Calculated properties

BaCu3O4 (Cmmm, No. 65) / DFT (LDA) / atomic volume: 14 Å³/atom; vs observed: volume = 14.97 Å³/atom (diffraction)
Li2AuSn (F-43m, No. 216) / DFT (PBEsol) / atomic volume: 17 Å³/atom; vs observed: volume = 16.68 Å³/atom (diffraction)
cubic cesium tin tribromide / PBE+D3(BJ) / atomic volume: 40 Å³/atom
Ag2SeP (R-3m, No. 166), external pressure of 7.5 GPa / PET-OMAD-S (machine-learned potential) (remark: doubtful: it relaxed to a cell whose proportions differ from the given one's by over 8%) / atomic volume: 17 Å³/atom
TaWCN (P3m1, No. 156) / DFT (LDA) / atomic volume: 10 Å³/atom
SnSi7C8 (P3m1, No. 156), uniaxial [11-20] strain of -1.5% / DFT (PBE) / atomic volume: 11 Å³/atom
Cu5Ge2 (R-3m), -1.2% biaxial strain in the (0001) plane / PET-MAD-S 1.6 (machine-learned potential) / atomic volume: 13 Å³/atom
In3Ga (Cmmm, No. 65), external pressure of 2 GPa / DFT (LDA) / atomic volume: 22 Å³/atom